At the DFT-LDA level, trigonal LaYS$_{3}$ (P3m1, #156) (+1% uniaxial strain along [11-20]) shows a theoretical smallest valence-to-conduction band gap at the same k-point of 1.948 eV. Experimentally, unstrained LaYS3 (P21/m) has a band gap of 2.0 eV (at an unstated temperature).
At the HSE06@PBE level, CuPt-ordered Ga2PAs (R3m) (+1.5% biaxial strain in the (11-20) plane) shows a theoretical smallest valence-to-conduction band gap at the same k-point of 1.526 eV. When GaP0.5As0.5 (alloy, F-43m) is measured, the smallest direct gap is 2.04 eV (polycrystal, 1e+17 carriers per cm³, 300 K, electroreflectance).